DFT results

Q: What does r2SCAN give for Ti2CuAg3 [P-6m2] (-0.75% biaxial strain in the (11-20) plane)?
A: The unit cell dimension a is 4.539 Å, the lattice parameter c is 5.286 Å, the density is 8.444 g cm⁻³, the mean nearest-neighbour distance is 2.591 Å, the d_min(Cu–first shell) is 2.620 Å and the distance from copper to the furthest atom in its first coordination sphere is 2.933 Å.

In the lab, Mg4P6N12S (I-43m) shows a = 8.286 Å (diffraction).
Q: What does r2SCAN give for sodalite-type Mg4P6N12S?
A: The unit cell dimension a is 8.285 Å, the density is 2.822 g cm⁻³ and the mean nearest-neighbour distance is 1.742 Å.

Task: estimate the r2SCAN result for rhombohedral TaO [R-3m, No. 166] (at 16 GPa).
Answer: unit cell dimension a 2.758 Å, lattice parameter c 9.497 Å, density 15.68 g cm⁻³, mean nearest-neighbour distance 2.245 Å, d_min(Ta–first shell) 2.245 Å and distance from tantalum to the furthest atom in its first coordination sphere 2.245 Å

Task: estimate the r2SCAN result for rhombohedral Pb3Mg2S5 [R-3m, No. 166] (+1% uniaxial strain along [1-100]).
Answer: unit cell dimension a 4.006 Å, lattice parameter c 50.06 Å, density 5.986 g cm⁻³, mean nearest-neighbour distance 2.809 Å, d_min(S–first shell) 2.676 Å and distance from sulfur to the furthest atom in its first coordination sphere 2.974 Å

Q: What does r2SCAN give for MgGeAsP [I212121]?
A: The unit cell dimension a is 5.819 Å, the lattice parameter b is 5.899 Å, the lattice parameter c is 10.86 Å, the density is 3.613 g cm⁻³ and the mean nearest-neighbour distance is 2.418 Å.

In the lab, Li3As (Fm-3m) shows a = 6.214 Å (powder X-ray diffraction). In the lab, Li3As (Na3As type, P63/mmc) shows a density of 2.45 g/cm³ (X-ray density).
Q: What does PBEsol give for cubic Li3As [Fm-3m, No. 225]?
A: The unit cell dimension a is 6.078 Å, the density is 2.832 g cm⁻³ and the mean nearest-neighbour distance is 2.632 Å.

Experimentally, unstrained ZnCu2SiTe4 (stannite, I-42m) has a density of 5.77 g/cm³ (300 K, X-ray). Experimentally, unstrained ZnCu2SiTe4 (tetragonal, I-42m) has a = 5.972 Å.
Task: estimate the r2SCAN result for stannite ZnCu2SiTe4 (-0.75% uniaxial strain along [110]).
Answer: unit cell dimension a 5.956 Å, lattice parameter c 11.95 Å, density 5.727 g cm⁻³, mean nearest-neighbour distance 2.567 Å, d_min(Zn–first shell) 2.664 Å and distance from zinc to the furthest atom in its first coordination sphere 2.671 Å

Task: estimate the r2SCAN result for cubic GaCoGe [F-43m, No. 216].
Answer: unit cell dimension a 5.584 Å, density 7.679 g cm⁻³ and mean nearest-neighbour distance 2.418 Å

Task: estimate the r2SCAN result for orthorhombic ordered In0.2Al0.8Sb [Imm2, No. 44].
Answer: unit cell dimension a 4.418 Å, lattice parameter b 22.10 Å, lattice parameter c 6.248 Å, density 4.527 g cm⁻³ and mean nearest-neighbour distance 2.685 Å

Q: What does r2SCAN give for hexagonal Nb6CN5 [P-6m2, No. 187]?
A: The unit cell dimension a is 2.969 Å, the lattice parameter c is 17.22 Å, the density is 8.075 g cm⁻³ and the mean nearest-neighbour distance is 2.223 Å.

Task: estimate the r2SCAN result for monoclinic In2O3 [C2/m, No. 12] (remark: doubtful: two programs disagree under PBEsol).
Answer: unit cell dimension a 12.12 Å

Task: estimate the r2SCAN result for MgTi2Pd3 [P4/mmm].
Answer: unit cell dimension a 2.903 Å, lattice parameter c 11.05 Å, density 7.834 g cm⁻³ and mean nearest-neighbour distance 2.743 Å

Q: What does r2SCAN give for SrBiBS4 [C2/m] (-1.2% biaxial strain in the (100) plane)?
A: The unit cell dimension a is 14.58 Å, the lattice parameter b is 6.125 Å, the lattice parameter c is 7.501 Å, the density is 4.413 g cm⁻³, the mean nearest-neighbour distance is 2.189 Å and the d_min(B–first shell) is 1.794 Å.

Q: What does r2SCAN give for monoclinic ordered Sr0.2Ca0.8O [C2/m, No. 12] (-0.8% biaxial strain in the (001) plane)?
A: The unit cell dimension a is 11.34 Å, the lattice parameter b is 3.413 Å, the lattice parameter c is 8.469 Å, the density is 3.808 g cm⁻³, the mean nearest-neighbour distance is 2.374 Å and the d_min(Ca–first shell) is 2.352 Å.

Q: What does r2SCAN give for hexagonal PbSn2Fe3 [P-6m2, No. 187]?
A: The unit cell dimension a is 5.359 Å, the lattice parameter c is 4.622 Å, the density is 8.845 g cm⁻³ and the mean nearest-neighbour distance is 2.665 Å.

In experiments on ZnCu2SiS4 (orthorhombic wurtz-stannite, Pmn21) at ambient pressure, the density is 3.94 g/cm³ (observed). In experiments on ZnCu2SiS4 (Pmn21), a = 7.437, b = 6.4, c = 6.139 Å (296 K, diffraction, on the paper's own axes).
Task: estimate the r2SCAN result for wurtz-stannite ZnCu2SiS4 (at 10 GPa).
Answer: unit cell dimension a 7.072 Å, lattice parameter b 6.196 Å, lattice parameter c 5.961 Å, density 4.435 g cm⁻³, mean nearest-neighbour distance 2.144 Å and d_min(Cu–first shell) 2.193 Å

Task: estimate the r2SCAN result for trigonal Al2InN3 [P-3m1, No. 164] (at 12 GPa).
Answer: unit cell dimension a 2.955 Å, lattice parameter c 7.346 Å, density 6.299 g cm⁻³, mean nearest-neighbour distance 2.064 Å, d_min(N–first shell) 2.024 Å and distance from nitrogen to the furthest atom in its first coordination sphere 2.237 Å

Task: estimate the r2SCAN result for monoclinic Zn2AgAu2Sr [C2/m, No. 12].
Answer: unit cell dimension a 7.759 Å, lattice parameter b 4.497 Å, lattice parameter c 7.099 Å, density 9.656 g cm⁻³, mean nearest-neighbour distance 2.763 Å and mean bond length at the Sr site for 14-fold coordination 3.419 Å

Q: What does r²SCAN+D3(BJ) give for monoclinic BiMgSbF8 [Cm, No. 8]?
A: The unit cell dimension a is 9.527 Å, the lattice parameter b is 7.078 Å, the density is 5.457 g cm⁻³, the mean nearest-neighbour distance is 2.022 Å and the conventional-cell β is 109.1 °.

Q: What does r2SCAN give for rhombohedral InK2CsCl6 [R3, No. 146]?
A: The unit cell dimension a is 7.718 Å, the lattice parameter c is 20.14 Å, the density is 2.583 g cm⁻³, the mean nearest-neighbour distance is 2.736 Å, the d_min(K–first shell) is 3.058 Å and the distance from potassium to the furthest atom in its first coordination sphere is 3.266 Å.

Q: What does r²SCAN+D3(BJ) give for rhombohedral WSTe [R3m, No. 160] (at 4.5 GPa)?
A: The unit cell dimension a is 3.304 Å, the lattice parameter c is 18.93 Å, the density is 9.559 g cm⁻³, the mean nearest-neighbour distance is 2.505 Å, the d_min(Te–first shell) is 2.694 Å and the distance from tellurium to the furthest atom in its first coordination sphere is 2.694 Å.

In the lab, unstrained AlWO4 (C2/m) shows a density of 7.69 g/cm³ (single crystal).
Q: What does r2SCAN give for orthorhombic AlWO4 [Cmmm, No. 65] (+2% biaxial strain in the (001) plane)?
A: The unit cell dimension a is 6.460 Å, the lattice parameter b is 6.768 Å, the lattice parameter c is 2.794 Å, the density is 7.470 g cm⁻³, the mean nearest-neighbour distance is 1.922 Å and the d_min(Al–first shell) is 1.906 Å.

Task: estimate the r2SCAN result for Zr2MoAu [P4/mmm].
Answer: unit cell dimension a 3.415 Å, lattice parameter c 6.582 Å, density 10.28 g cm⁻³ and mean nearest-neighbour distance 2.897 Å

Task: estimate the r2SCAN result for rhombohedral ordered In0.2Al0.8As0.2Sb0.8 [R3m, No. 160] (+0.75% uniaxial strain along [11-20]).
Answer: unit cell dimension a 4.352 Å, lattice parameter c 53.30 Å, density 4.449 g cm⁻³, mean nearest-neighbour distance 2.629 Å, d_min(Sb–first shell) 2.655 Å and distance from antimony to the furthest atom in its first coordination sphere 2.819 Å